How well do first-principles methods describe poyarkovite (Hg3OCl)?

### Volume
| source | value | notes |
|---|---|---|
| r²SCAN | 23.32 Å³/atom | calculated |
| lab | 22.50 Å³/atom | diffraction |

### Density
| source | value | notes |
|---|---|---|
| r²SCAN | 9.3 g/cm³ | calculated |
| lab | 9.88 g/cm³ | poyarkovite, X-ray density |
| lab | 9.5 g/cm³ | poyarkovite, natural mineral specimen, specific gravity |